Computed values

Compound  Symmetry  measured  Theory  Result
RuFeCoSi  F-43m  saturation moment per atom = 1.2 μB (5 K, isothermal magnetisation)  DFT (PBE)  net spin moment 1.13 μB per atom
ordered Sn₀.₅Ge₀.₅O₂  Cmmm  -  DFT (PBEsol)  formation energy per atom -1.68 eV per atom